DFT results

According to vdW-DF-cx, ZrZnGa (F4̄3m, cubic) (remark: without LO-TO splitting) has a highest phonon wavenumber at q = 0 (without LO–TO splitting) of 243 cm⁻¹.
According to HISS, AlB2-type CaSi2 (P6/mmm) (at 2.5 GPa) (remark: without LO-TO splitting) has a highest phonon wavenumber at q = 0 (without LO–TO splitting) of 499 cm⁻¹. Measurements on CaSi2 (layered Zintl phase, R-3m) at ambient pressure find a highest zone-centre phonon of 415 cm⁻¹ (powder, Raman spectroscopy).